Crystal, Symmetry, System, experiment, Theory, Remark, Magnetization M [μB/atom]
Fe3NiSi4 (iron nickel silicide), R3, at 7.5 gigapascals, -, GAM, -, 0.27
Na2PdNiO4, P2/m, spins up-up-down, -, AM05, -, 0.08
LiSc2OsO6, P21/c, -, -, PBEsol+SOC, -, 0.27
CrCsS2O8, P-3, -, "saturation moment per atom = 0.25 μB (powder, 1.8 K, magnetisation against field)", WC, -, 0.25
Cr-Nb-Zn compound CrNbZn4, F-43m, -, -, SCAN, -, 0.17
CoCr2Se4, C2/m, -1.5% biaxial strain in the (001) plane, -, vdW-DF-C09, -, 0.89
MgFe2O3 (magnesium iron oxide), Immm, -, -, N12, -, 1.33
Co-Cu-Ag-Al compound Co6Cu2AgAl6, Fmmm, -, -, N12, -, 0.41
CaCu5-type Co5Y, -, under uniaxial strain of +0.5% in the [11-20] direction, unstrained Co5Y (P6/mmm): saturation moment per atom = 1.367 μB, DFT-PBEsol, -, 1.18
LaCmBr3Cl3, P-6, -, -, r2SCAN+SOC, -, 0.86
Ru-Co-Ni-Al compound RuCo2NiAl2, P3m1, at 5 gigapascals, -, DFT-r2SCAN, -, 0.41
Co-Pt-Pd-Cu compound CoPtPdCu, F-43m, -, -, DFT-r2SCAN, -, 0.66
MnK2GeF6, R-3, "+2% (0001) biaxial strain, out-of-plane dimension fixed", -, WC, -, 0.50
Cs2RbFeF6, I4/m, spins alternating (101) planes, -, DFT-r2SCAN, -, 0.00
Cu2MnZrS4, Fmm2, -, -, DFT-PBEsol, -, 0.00
Co4Ni, Immm, -, -, DFT-PBEsol, -, 1.40
Cs2LiMnCl6, Fm-3m, -, -, PBEsol+SOC, -, 0.40
NbFeAs, P-62m, -, -, HISS, not the ground state, 0.87
Cu2MoCl6 (copper molybdenum chloride), R-3, "(0001) biaxial strain, ε = +1.5%", -, DFT (LDA), -, 0.22
UNiC2 (uranium nickel carbide), P4/nmm, -, -, PBEsol+SOC, -, 0.11
Nb-Mn-Al compound Nb2Mn3Al, Cmmm, -, -, DFT-r2SCAN, -, 0.97
Mn-Cu-Al compound Mn3CuAl4, Pmmm, -, -, DFT (LDA), -, 0.60
NiTaF6 (nickel tantalum fluoride), Fm-3m, in the PdTaF6 lattice, -, DFT-PBEsol, -, 0.12
Ir-Co-Pd compound IrCo2Pd2, P4/n, -, -, DFT-PBEsol, -, 0.78